Simulation summary

When NbVMo (I4mm) is calculated with SevenNet-l3i5 (machine-learned potential), the Voigt–Reuss–Hill shear modulus is 28.74 GPa, the VRH-averaged elastic modulus E is 82.01 GPa, the elastic stiffness coefficient c11 is 234.5 GPa, the elastic stiffness coefficient c12 is 151.2 GPa, the elastic stiffness coefficient c13 is 166.5 GPa and the elastic stiffness coefficient c33 is 243.5 GPa. Measurements on NbVMo (alloy, Im-3m) find a shear modulus of 61.1 GPa (Hill average of constants from in-situ neutron diffraction) and a Young's modulus of 167.9 GPa (Hill average of constants from in-situ neutron diffraction).
When ScAlGaN₃ (scandium aluminum gallium nitride) (P3m1) is calculated with PET-MAD-S 1.6 (machine-learned potential), the Voigt–Reuss–Hill shear modulus is 149.2 GPa, the VRH-averaged elastic modulus E is 369.8 GPa, the elastic stiffness coefficient c11 is 484.6 GPa, the elastic stiffness coefficient c12 is 140.8 GPa, the elastic stiffness coefficient c13 is 85.32 GPa and the elastic stiffness coefficient c33 is 534.6 GPa.
When SnSi₂ (tin silicide) (P3m1) is calculated with PET-OMAD-S (machine-learned potential), the Voigt–Reuss–Hill shear modulus is 32.91 GPa, the VRH-averaged elastic modulus E is 84.43 GPa, the elastic stiffness coefficient c11 is 113.5 GPa, the elastic stiffness coefficient c12 is 42.95 GPa, the elastic stiffness coefficient c13 is 35.98 GPa and the elastic stiffness coefficient c33 is 126.3 GPa.
When AlAg (P4/mmm) is calculated with PET-OMAD-S (machine-learned potential), the Voigt–Reuss–Hill shear modulus is 17.97 GPa, the VRH-averaged elastic modulus E is 50.85 GPa, the largest normal-mode wavenumber at the simulation cell's Brillouin-zone center is 281.3 cm⁻¹, the mixing enthalpy (reference states: Al and Ag, both in space group Fm3̄m) is -60.28 meV/atom, the Voigt-Reuss-Hill Poisson ratio ν_VRH is 0.414 and the longitudinal sound velocity vl (polycrystalline) is 4.210 km/s.
When B2 CdSc (Pm3̄m) is calculated with PET-OMAD-S (machine-learned potential), the Voigt–Reuss–Hill shear modulus is 29.81 GPa, the VRH-averaged elastic modulus E is 78.27 GPa, the elastic stiffness coefficient c11 is 84.96 GPa, the elastic stiffness coefficient c12 is 62.14 GPa, the elastic stiffness coefficient c44 is 55.42 GPa and the Voigt-Reuss-Hill Poisson ratio ν_VRH is 0.313.
When HfWN (P3m1) is calculated with MACE-MPA-0 (machine-learned potential), the Voigt–Reuss–Hill shear modulus is 57.37 GPa, the VRH-averaged elastic modulus E is 158.4 GPa, the elastic stiffness coefficient c11 is 329.6 GPa, the elastic stiffness coefficient c12 is 136.3 GPa, the elastic stiffness coefficient c13 is 171.4 GPa and the elastic stiffness coefficient c33 is 389.5 GPa.
When Mg₄AgAu₃Sb₄ (magnesium silver gold antimonide) (P4̄3m) is calculated with PET-OMAD-S (machine-learned potential), the Voigt–Reuss–Hill shear modulus is 20.36 GPa, the VRH-averaged elastic modulus E is 55.51 GPa, the largest normal-mode wavenumber at the simulation cell's Brillouin-zone center is 209.8 cm⁻¹, the MgAgSb–MgAuSb mixing energy (F4̄3m endmembers as reference) is 3.589 meV/atom, the Voigt-Reuss-Hill Poisson ratio ν_VRH is 0.364 and the longitudinal sound velocity vl (polycrystalline) is 3.466 km/s.
When GaBAs2 (P-4m2) is calculated with PET-OMAD-S (machine-learned potential), the Voigt–Reuss–Hill shear modulus is 57.37 GPa, the VRH-averaged elastic modulus E is 142.6 GPa, the largest normal-mode wavenumber at the simulation cell's Brillouin-zone center is 595.0 cm⁻¹, the Voigt-Reuss-Hill Poisson ratio ν_VRH is 0.243, the longitudinal sound velocity vl (polycrystalline) is 5.607 km/s and the polycrystalline transverse sound velocity is 3.268 km/s.
When lonsdaleite-type Sn is calculated with DFT-PBEsol, the Voigt–Reuss–Hill shear modulus is 22.75 GPa, the VRH-averaged elastic modulus E is 57.89 GPa, the elastic stiffness coefficient c11 is 75.73 GPa, the elastic stiffness coefficient c12 is 29.76 GPa, the elastic stiffness coefficient c13 is 20.48 GPa and the elastic stiffness coefficient c33 is 88.25 GPa. Experimentally, Sn (body-centred tetragonal, I41/amd) has a Young's modulus of 55 GPa. Experimentally, Sn (β (tetragonal), I41/amd) has a shear modulus of 20.6 GPa.
We ran PET-OMAD-S (machine-learned potential) on PbFBr (P4/nmm) and found that its Voigt–Reuss–Hill shear modulus is 16.56 GPa, its VRH-averaged elastic modulus E is 44.01 GPa, its elastic stiffness coefficient c11 is 73.40 GPa, its elastic stiffness coefficient c12 is 40.08 GPa, its elastic stiffness coefficient c13 is 35.56 GPa and its elastic stiffness coefficient c33 is 41.16 GPa.
When HfZr₂TiN₄ (hafnium zirconium titanium nitride) (P4/mmm) is calculated with PET-OMat-S (machine-learned potential), the Voigt–Reuss–Hill shear modulus is 133.6 GPa, the VRH-averaged elastic modulus E is 339.1 GPa, the elastic stiffness coefficient c11 is 497.8 GPa, the elastic stiffness coefficient c12 is 119.9 GPa, the elastic stiffness coefficient c13 is 118.0 GPa and the elastic stiffness coefficient c33 is 497.4 GPa.
We ran DFT-PBEsol on wurtzite ZnS (P63mc) (at 16 GPa) and found that its Voigt–Reuss–Hill shear modulus is 27.34 GPa, its VRH-averaged elastic modulus E is 77.16 GPa, its elastic stiffness coefficient c11 is 180.3 GPa, its elastic stiffness coefficient c12 is 130.2 GPa and its elastic stiffness coefficient c13 is 115.1 GPa. In the lab, ZnS (P63mc) at ambient pressure shows a shear modulus of 33.3 GPa (single crystal), a Young's modulus of 87.3 GPa (single crystal), a C11 of 122 GPa (single crystal, ultrasonic), a C12 of 66.3 GPa and a C13 of 50.9 GPa.